Calculated properties

Crystal & Space group & System & observed & Theory & E$_{form}$ [eV per atom] \\
\hline
Be$_{2}$F$_{4}$Li$_{3}$O$_{4}$P & P-4, tetragonal & - & - & r²SCAN & -2.98 \\
germanium disulphide & P-42c, tetragonal & - & GeS2 (P21/c): formation enthalpy -125 kJ/mol, or -0.431 eV per atom (at 298 K, by fluorine bomb calorimetry) & HSE06 & -0.38 \\
InAlSn3N4 & P3m1 & - & - & r²SCAN+rVV10 & -0.29 \\
Mg-Cu-Ag compound MgCu$_{2}$Ag & P3, trigonal & - & - & r²SCAN & -0.09 \\
gadolinium oxide Gd$_{4}$O$_{5}$ & Immm, orthorhombic & - & - & r²SCAN & -3.28 \\
Fe$_{3}$In$_{3}$MnO$_{12}$Rh & P6$_{3}$/mmc, hexagonal & - & - & r²SCAN+U & -1.73 \\
Li5Cu14Au4As2Cl3 & P4/mmm & - & - & r²SCAN & -0.54 \\
titanium(III) phosphide & F-43m, cubic & - & TiP (hexagonal, P63/mmc): formation enthalpy -1.47 eV/atom (298 K) & r²SCAN & -0.64 \\
LiCuMn2O4 & C2/m & - & - & r²SCAN+U & -1.83 \\
tin molybdenum oxide Sn$_{2}$Mo$_{3}$O$_{8}$ & R3m, rhombohedral & nonmagnetic calculation & - & r²SCAN+rVV10 & -1.91 \\
Ti-V-Co-Ga compound Ti$_{2}$V$_{4}$CoGa$_{3}$ & R-3m, rhombohedral & - & - & r²SCAN & -0.28 \\
AlB2-type NbB2 & P6/mmm & no spin & NbB2 (P6/mmm): formation enthalpy -198 kJ/mol (298 K, calorimetry) & r²SCAN & -0.75 \\
Re-Fe-Ni compound ReFeNi$_{2}$ & C2/m, monoclinic & - & - & r²SCAN & -0.04 \\
potassium thallium bismuth fluoride K$_{2}$TlBi$_{2}$F$_{10}$ & Pmmm, orthorhombic & - & - & r²SCAN & -2.61 \\
Mn-Co compound MnCo$_{3}$ & Fm-3m, cubic & - & - & r²SCAN & -0.10 \\
Sc-Ti-Mn compound ScTi$_{3}$Mn$_{8}$ & R3m, rhombohedral & - & - & r²SCAN & -0.09 \\
RbLiCl2 & Cmcm & - & - & r²SCAN & -2.16 \\
BiSi$_{3}$Sn$_{3}$ & P2$_{1}$/c, monoclinic & - & - & r²SCAN & 0.07 \\
mercury zinc oxide Hg$_{2}$ZnO$_{3}$ & P2$_{1}$/c, monoclinic & - & - & r²SCAN+rVV10 & -0.77 \\
scandium indium nitride Sc$_{3}$In$_{2}$N$_{5}$ & R-3m, rhombohedral & - & - & r²SCAN & -1.25 \\
BiGeRuO7 & C2221 & - & - & r²SCAN+rVV10 & -1.25 \\
B$_{2}$Mg$_{3}$N$_{4}$ & Pnna, orthorhombic & - & - & r²SCAN & -1.08 \\
Zn3(PO4)2 & P-1 & - & Zn3(PO4)2 (monoclinic): formation enthalpy -2900 kJ/mol & r²SCAN & -2.12 \\
Co-Ga compound Co$_{4}$Ga & R-3m, rhombohedral & - & - & r²SCAN & -0.07 \\